crystal  symmetry  system  functional  remark  result  observed
AlBNAs  P3m1  -  PBEsol  -  m_e* 0.26 m0  -
TiHfSi2  Cmmm  -  PBEsol  -  electronic density of states near the Fermi level (within about 0.4 eV) 0.560 states/eV per atom  -
NbVO4  I-4m2  -  CHGNet 0.3.0 (machine-learned potential)  -  volume per atom 12.8 Å³ per atom  -
WTaSe4  P-6m2  -  LDA  -  electronic density of states near the Fermi level (within about 0.4 eV) 0.372 states/eV per atom  -
Mg3Sb2As2P2  Cmm2  1 + 1 superlattice  PBEsol  -  calculated electronic band gap 0.00 eV  -
MoTaS4  Cm  -  rVV10  -  calculated electronic band gap 0.00 eV  -
Al2SbAs  P-4m2  1 + 1 superlattice  PBE  doubtful  orientationally averaged electronic relative permittivity ε_r,∞ 11.35; zero-frequency electronic refractive index (directional average) 3.369  -
SnMnCu2Se2S2  Fmm2  superlattice period 1 + 1  RPBE  -  electronic density of states near the Fermi level (within about 0.4 eV) 0.189 states/eV per atom; spin polarization P close to the Fermi level 11.60 %; maximum atom-resolved spin moment 4.051 μ_B  -
zinc-blende GaSb  F-43m  -  PBE  doubtful  G_VRH 27.71 GPa; VRH-averaged elastic modulus E 68.88 GPa; single-crystal elastic constant C11 71.06 GPa; single-crystal elastic constant C12 31.49 GPa; single-crystal elastic constant C44 34.72 GPa; isotropic Poisson ratio (VRH) 0.243  shear modulus = 35.4 GPa (zincblende, isotropic polycrystal average), Young's modulus = 76 GPa (cubic, 298 K), C11 = 88.34 GPa (cubic), C12 = 40.37 GPa (zincblende, single crystal, 298 K), C44 = 43.3 GPa (zincblende, single crystal), Poisson's ratio = 0.3 (sphalerite)
cubic SrSnO3  Pm-3m  -  PBE  doubtful  harmonic average of the effective mass of holes over crystal directions 1.034 m0  -
ZrS2  -  sheet, two layers, parallel, S over Zr  PBE+D3(BJ)  -  calculated min. direct gap 1.652 eV  -
Sn2SeTe  R-3m  -  r2SCAN  -  calculated electronic band gap 0.00 eV  -
PbBr2  -  two-dimensional crystal, 2L, θ = 180°, Br aligned over a deeper Br atom  HSE06@PBE  -  ionization potential (IP) 7.57 eV  -
CdZnMg2Te4  P-4m2  superlattice period 2 + 2  mBJ  -  m_e* 0.21 m0  -
W3Mo3Nb2  R-3m  superlattice period 2 + 2  r2SCAN  -  formation energy -0.07 eV/atom  -
Cd2ZnMgTe4  P-4m2  superlattice period 1 + 1  PBE  doubtful: it includes the strain energy of another functional's geometry  formation energy -0.54 eV/atom  -
YLaCF  R-3m  superlattice period 4 + 4  PBEsol  -  calculated electronic band gap 0.00 eV  -
W6MoTa  R-3m  superlattice period 1 + 1  WC  doubtful: it includes the strain energy of another functional's geometry  formation energy -0.06 eV/atom  -
Fe2MnCoPd2Ni2  Pmmm  2 + 2 superlattice  MACE-MPA-0 (machine-learned potential)  -  volume per atom 12.8 Å³ per atom  -
Al2InAs2P  P3m1  -  GFN1-xTB (tight binding)  -  volume per atom 23.0 Å³ per atom  -
PtPdGeSi  Pm  superlattice period 1 + 1  rSCAN  doubtful: it includes the strain energy of another functional's geometry  formation energy -0.50 eV/atom  -
WSeTe  -  two-dimensional crystal, 2L, θ = 180°, Te-over-hollow registry  optB86b-vdW  doubtful  ionization potential (IP) 5.45 eV  -
In2TeSe  -  two-dimensional crystal, bilayer, parallel stacking, Se over Te  HSE06  doubtful  E_vac − E_CBM 3.88 eV  -
Nb2AsP  Imm2  -  PBEsol  -  formation energy -0.92 eV/atom  -
SnHfCl8  P2  superlattice period 1 + 1  r²SCAN+D3(BJ)  -  formation energy -1.65 eV/atom  -
AlInNAs  Pmm2  -  BLYP  -  volume per atom 20.2 Å³ per atom  -
AlN  -  -  PET-OMAD-S (machine-learned potential)  -  volume per atom 10.5 Å³ per atom  volume = 10.43 Å³/atom (diffraction)
MoWS4  P-6m2  -  PBE+D3(BJ)  -  volume per atom 17.3 Å³ per atom  -
BiSbSe3  Cc  -  GLLB-SC  -  m_e* 0.30 m0  -
Bi2O2S  I4/mmm  -  PBE  -  volume per atom 18.2 Å³ per atom  -
Sr2ZrTiO6  P4/mmm  2 + 2 superlattice  PBE  doubtful  harmonic average of the effective mass of holes over crystal directions 1.365 m0  -
rock-salt LiCl  -  -  PBE  -  a 5.150 Å; calculated density 2.061 g/cc; mean nearest-neighbor separation 2.575 Å; average nearest-neighbor distance around Cl (CN = 6) 2.575 Å  a = 5.14 Å (rock-salt, 323 K, salt in PDMS foam, dry N2, partly dehydrated, in situ XRD), density = 2.068 g/cm³ (rock salt, 295 K, X-ray density)